Computed values

HInO2 in Pmn21, at 10 GPa by DFT (PBE) → a 3.266 Å, lattice parameter b 4.511 Å, c lattice constant 5.258 Å, calculated density 6.336 g/cm3, average nearest-neighbor distance ⟨dNN⟩ 1.420 Å, avg. NN distance at the In site (6 neighbors) 2.173 Å; vs experiment: HInO2 (Pmn21): a = 3.27, b = 4.56, c = 5.26 Å (diffraction, on the paper's own axes); HInO2 (Pmn21) at ambient pressure: density = 6.25 g/cm³ (X-ray density)
Ni2InSb in Pmn21, -1% uniaxial strain along [010] by DFT (PBEsol) → a 3.852 Å, lattice parameter b 6.037 Å, c lattice constant 5.514 Å, calculated density 9.168 g/cm3, average nearest-neighbor distance ⟨dNN⟩ 2.554 Å, shortest Sb nearest-neighbour distance 2.501 Å
Heusler Rh2CuSn by DFT (PBEsol) → a 6.143 Å, calculated density 11.12 g/cm3, average nearest-neighbor distance ⟨dNN⟩ 2.660 Å; vs experiment: a = 6.146 Å (diffraction)
HfSiC2 in Cm by DFT (PBEsol) → a 5.724 Å, lattice parameter b 3.305 Å, c lattice constant 22.17 Å, calculated density 7.332 g/cm3, average nearest-neighbor distance ⟨dNN⟩ 1.971 Å, conventional-cell β 95.09 degrees
ScGaN2 in P4/mmm, under uniaxial strain of -0.8% in the [110] direction by DFT (PBE) → a 3.106 Å, c lattice constant 4.455 Å, calculated density 5.512 g/cm3, average nearest-neighbor distance ⟨dNN⟩ 2.185 Å, shortest Sc nearest-neighbour distance 2.185 Å, longest Sc bond length in the first coordination shell 2.228 Å
InGaP2 in P3m1, -0.8% biaxial strain in the (0001) plane by DFT (PBEsol) → a 3.954 Å, c lattice constant 6.619 Å, calculated density 4.567 g/cm3, average nearest-neighbor distance ⟨dNN⟩ 2.398 Å, shortest Ga nearest-neighbour distance 2.353 Å, longest Ga bond length in the first coordination shell 2.402 Å
PbTiO2S in P4/mmm by DFT (PBE) → a 3.969 Å, c lattice constant 4.988 Å, calculated density 6.742 g/cm3, average nearest-neighbor distance ⟨dNN⟩ 2.251 Å
TaRuSi in Ima2, biaxial ε∥ = -1%, (001) plane by DFT (r2SCAN) → a 7.190 Å, lattice parameter b 11.04 Å, c lattice constant 6.535 Å, calculated density 11.92 g/cm3, average nearest-neighbor distance ⟨dNN⟩ 2.495 Å, shortest Ta nearest-neighbour distance 2.562 Å; vs experiment: TaRuSi (orthorhombic TiFeSi type, Ima2): a = 7.132, b = 11.292, c = 6.547 Å (300 K, powder XRD, on the paper's own axes)
Nb8C5N in Cmmm by DFT (LDA) → a 6.202 Å, lattice parameter b 8.776 Å, c lattice constant 6.206 Å, calculated density 8.035 g/cm3, average nearest-neighbor distance ⟨dNN⟩ 2.141 Å, shortest N nearest-neighbour distance 2.097 Å
tellurium in Pm-3m, at 4 GPa by DFT (PBEsol) → a 3.083 Å, calculated density 7.228 g/cm3, average nearest-neighbor distance ⟨dNN⟩ 3.083 Å, shortest Te nearest-neighbour distance 3.083 Å, longest Te bond length in the first coordination shell 3.083 Å, relative volume change -5.669 %; vs experiment: Te (hexagonal-rhombohedral, metallic, P3121) at ambient pressure: density = 6.24 g/cm³
zinc sulphate in F-43m, at 4.5 GPa by DFT (PBE) → a 7.718 Å, calculated density 2.332 g/cm3, average nearest-neighbor distance ⟨dNN⟩ 1.532 Å, shortest O nearest-neighbour distance 1.462 Å, longest O bond length in the first coordination shell 1.462 Å, relative volume change -5.288 %; vs experiment: ZnSO4 (zinkosite, Pnma) at ambient pressure: density = 3.883 g/cm³ (298 K)
In3AlSb4 in Pm, +1% uniaxial strain along [100] by DFT (PBE) → a 8.059 Å, lattice parameter b 4.588 Å, c lattice constant 15.15 Å, calculated density 5.089 g/cm3, average nearest-neighbor distance ⟨dNN⟩ 2.799 Å, shortest Al nearest-neighbour distance 2.725 Å